[SevenNet-l3i5 (machine-learned potential)] MgAg₆Al intermetallic in P4/mmm, No. 123: G_VRH = 17.43 GPa, Hill-averaged Young's modulus = 49.04 GPa, C11 = 116.1 GPa, C12 = 68.22 GPa, C13 = 78.86 GPa, C33 = 102.9 GPa
[PET-OMat-S (machine-learned potential)] TaVNi₁₂In₂ intermetallic in I4/mmm, No. 139: G_VRH = 80.71 GPa, Hill-averaged Young's modulus = 210.6 GPa, C11 = 310.0 GPa, C12 = 91.28 GPa, C13 = 141.8 GPa, C33 = 247.5 GPa
[PET-OMat-S (machine-learned potential)] Cr4AgZnS8 in F-43m: G_VRH = 32.27 GPa, Hill-averaged Young's modulus = 85.59 GPa, C11 = 117.7 GPa, C12 = 64.19 GPa, C44 = 36.57 GPa, polycrystalline Poisson's ratio ν (Hill average) = 0.326
[MACE-MPA-0+D3(BJ) (machine-learned potential)] lithium tin bromide (Li₂SnBr₆) in P-31m, No. 162: G_VRH = 9.27 GPa, Hill-averaged Young's modulus = 23.45 GPa, C11 = 40.81 GPa, C12 = 9.96 GPa, C13 = 4.50 GPa, C33 = 32.09 GPa
[SevenNet-0 (machine-learned potential)] Hf₂Ti₂Hg₂AlGa in Pmm2, No. 25: G_VRH = 26.25 GPa, Hill-averaged Young's modulus = 72.70 GPa, polycrystalline Poisson's ratio ν (Hill average) = 0.385, polycrystalline longitudinal sound velocity = 3.614 km/s, transverse acoustic velocity v_T in polycrystalline form = 1.564 km/s, θ_D^el = 199.3 K
[SevenNet-0 (machine-learned potential)] Sr2MgH6 in P-3m1: G_VRH = 25.54 GPa, Hill-averaged Young's modulus = 63.30 GPa, C11 = 77.64 GPa, C12 = 20.42 GPa, C13 = 25.87 GPa, C33 = 65.15 GPa
[PET-OMat-S (machine-learned potential)] Cr₃Sn intermetallic in Pm-3n, No. 223: G_VRH = 81.00 GPa, Hill-averaged Young's modulus = 215.3 GPa, C11 = 341.2 GPa, C12 = 144.9 GPa, C44 = 71.23 GPa, polycrystalline Poisson's ratio ν (Hill average) = 0.329
[PBEsol] RbCdCl₂Br in P4/mmm, No. 123, with the lattice vectors of CsCdCl₂Br: G_VRH = 13.23 GPa, Hill-averaged Young's modulus = 34.66 GPa, C11 = 56.04 GPa, C12 = 18.51 GPa, C13 = 17.01 GPa
[Stillinger-Weber (force field)] Zn₆S₅Te in R3, No. 146: G_VRH = 29.88 GPa, Hill-averaged Young's modulus = 79.49 GPa, C11 = 122.3 GPa, C12 = 59.68 GPa, C13 = 54.05 GPa, C33 = 121.3 GPa
[rVV10] CoTeCl in C2/m, No. 12: G_VRH = 19.78 GPa, Hill-averaged Young's modulus = 50.57 GPa, polycrystalline Poisson's ratio ν (Hill average) = 0.278
[PBEsol] In4GeBi2Te in I-42m: G_VRH = 16.27 GPa, Hill-averaged Young's modulus = 42.76 GPa, C11 = 52.41 GPa, C12 = 31.35 GPa, C13 = 30.95 GPa, C33 = 53.76 GPa
[SevenNet-0 (machine-learned potential)] NbAs in Cmcm: G_VRH = 48.85 GPa, Hill-averaged Young's modulus = 132.8 GPa, polycrystalline Poisson's ratio ν (Hill average) = 0.359, polycrystalline longitudinal sound velocity = 5.300 km/s, transverse acoustic velocity v_T in polycrystalline form = 2.487 km/s, θ_D^el = 320.1 K; vs observed: NbAs (Weyl semimetal phase, I41md): Debye temperature = 450 K (single crystal, calorimetric, thermal relaxation calorimetry)
[PET-OMat-S (machine-learned potential)] cesium nickel sulfide (CsNiS₂) in Immm, No. 71: G_VRH = 4.51 GPa, Hill-averaged Young's modulus = 12.39 GPa, polycrystalline Poisson's ratio ν (Hill average) = 0.373, polycrystalline longitudinal sound velocity = 2.440 km/s, transverse acoustic velocity v_T in polycrystalline form = 1.097 km/s, θ_D^el = 120.9 K
[MACE-MPA-0 (machine-learned potential)] VTa3B4 in Pmm2: G_VRH = 208.1 GPa, Hill-averaged Young's modulus = 512.9 GPa, polycrystalline Poisson's ratio ν (Hill average) = 0.232, polycrystalline longitudinal sound velocity = 6.997 km/s, transverse acoustic velocity v_T in polycrystalline form = 4.132 km/s, θ_D^el = 615.7 K
[PET-OMat-S (machine-learned potential)] iron aluminum silicide (Fe₉Al₂Si) in P-3m1, No. 164: G_VRH = 50.76 GPa, Hill-averaged Young's modulus = 135.8 GPa, C11 = 260.4 GPa, C12 = 96.69 GPa, C13 = 62.67 GPa, C33 = 293.7 GPa
[PET-OMat-S (machine-learned potential)] LuRu intermetallic in Pm-3m, No. 221: G_VRH = 44.37 GPa, Hill-averaged Young's modulus = 118.9 GPa, C11 = 205.9 GPa, C12 = 82.03 GPa, C44 = 35.41 GPa, polycrystalline Poisson's ratio ν (Hill average) = 0.339
[PBEsol] Hg2Zn4SeTe5 in P3m1: G_VRH = 19.27 GPa, Hill-averaged Young's modulus = 50.99 GPa, C11 = 75.56 GPa, C12 = 33.86 GPa, C13 = 31.10 GPa, C33 = 89.00 GPa
[SevenNet-l3i5 (machine-learned potential)] scandium selenide (Sc₂Se₃) in R-3, No. 148: G_VRH = 25.61 GPa, Hill-averaged Young's modulus = 64.98 GPa, C11 = 85.35 GPa, C12 = 31.06 GPa, C13 = 28.59 GPa, C33 = 74.68 GPa
[SevenNet-0 (machine-learned potential)] silver indium fluoride (AgIn₂F₇) in R-3m, No. 166: G_VRH = 16.25 GPa, Hill-averaged Young's modulus = 45.51 GPa, C11 = 99.85 GPa, C12 = 77.43 GPa, C13 = 49.80 GPa, C33 = 132.0 GPa
[PET-OMAD-S (machine-learned potential)] Ag₂CdSiSeTe₃ in P1, No. 1, P1 ordering, 42% unlike pairs: G_VRH = 14.56 GPa, Hill-averaged Young's modulus = 39.56 GPa, highest Γ-point phonon frequency of the simulation cell = 373.0 cm⁻¹, total energy with respect to the Cm configuration with 50% unlike-atom pairs = 2.185 meV atom⁻¹, polycrystalline Poisson's ratio ν (Hill average) = 0.359, polycrystalline longitudinal sound velocity = 3.369 km/s
[r2SCAN] CaSiOSe₂ in P2₁2₁2₁, No. 19: G_VRH = 24.87 GPa, Hill-averaged Young's modulus = 58.97 GPa, polycrystalline Poisson's ratio ν (Hill average) = 0.185, polycrystalline longitudinal sound velocity = 4.212 km/s, transverse acoustic velocity v_T in polycrystalline form = 2.618 km/s
[MACE-MPA-0 (machine-learned potential)] HgSnN2 in I-42d: G_VRH = 33.99 GPa, Hill-averaged Young's modulus = 92.51 GPa, C11 = 137.1 GPa, C12 = 97.35 GPa, C13 = 97.36 GPa, C33 = 139.6 GPa
[HSE06] Ca₈Pd intermetallic in Fm-3m, No. 225: G_VRH = 10.42 GPa, Hill-averaged Young's modulus = 26.44 GPa, C11 = 28.06 GPa, C12 = 14.51 GPa, C44 = 13.91 GPa
[PET-MAD-S 1.6 (machine-learned potential)] cadmium zinc antimonide (Cd₂ZnSb₂) in P3m1, No. 156: G_VRH = 13.47 GPa, Hill-averaged Young's modulus = 36.82 GPa, C11 = 72.42 GPa, C12 = 39.67 GPa, C13 = 29.65 GPa, C33 = 71.64 GPa
[PET-OMAD-S (machine-learned potential)] HfAu4 in I4/m: G_VRH = 42.03 GPa, Hill-averaged Young's modulus = 116.0 GPa, C11 = 193.8 GPa, C12 = 139.9 GPa, C13 = 147.3 GPa, C33 = 193.9 GPa
[PBEsol] Al4NP2As in Pmm2: G_VRH = 49.16 GPa, Hill-averaged Young's modulus = 126.2 GPa, polycrystalline Poisson's ratio ν (Hill average) = 0.284, empirically estimated Vickers hardness = 7.424 GPa, polycrystalline longitudinal sound velocity = 7.350 km/s
[PBEsol] beta-RbCuC₂: G_VRH = 15.92 GPa, Hill-averaged Young's modulus = 41.27 GPa, C11 = 28.32 GPa, C12 = 15.54 GPa, C13 = 0.52 GPa
[MACE-MPA-0 (machine-learned potential)] cesium indium arsenide (CsInAs) in C2/m, No. 12: G_VRH = 5.79 GPa, Hill-averaged Young's modulus = 15.50 GPa, polycrystalline Poisson's ratio ν (Hill average) = 0.338, polycrystalline longitudinal sound velocity = 2.207 km/s, transverse acoustic velocity v_T in polycrystalline form = 1.091 km/s, θ_D^el = 109.7 K
[SevenNet-0 (machine-learned potential)] Ti₃NbFe₂ intermetallic in P4/mmm, No. 123: G_VRH = 28.55 GPa, Hill-averaged Young's modulus = 80.99 GPa, C11 = 221.4 GPa, C12 = 140.9 GPa, C13 = 144.6 GPa, C33 = 189.5 GPa
[PET-MAD-S 1.6 (machine-learned potential)] lutetium germanide (LuGe₃) in Cmcm, No. 63, with the lattice vectors of TiGe₃: G_VRH = 76.08 GPa, Hill-averaged Young's modulus = 197.0 GPa, polycrystalline Poisson's ratio ν (Hill average) = 0.295, polycrystalline longitudinal sound velocity = 5.174 km/s, transverse acoustic velocity v_T in polycrystalline form = 2.792 km/s, θ_D^el = 362.9 K
[PET-OMat-S (machine-learned potential)] Co₄CuAl₅ intermetallic in P4/mmm, No. 123: G_VRH = 90.61 GPa, Hill-averaged Young's modulus = 228.4 GPa, C11 = 248.1 GPa, C12 = 112.1 GPa, C13 = 125.2 GPa, C33 = 208.9 GPa
[MACE-MPA-0 (machine-learned potential)] Mn5Co6Si in Immm: G_VRH = 102.4 GPa, Hill-averaged Young's modulus = 257.2 GPa, polycrystalline Poisson's ratio ν (Hill average) = 0.256, polycrystalline longitudinal sound velocity = 6.312 km/s, transverse acoustic velocity v_T in polycrystalline form = 3.617 km/s, θ_D^el = 528.5 K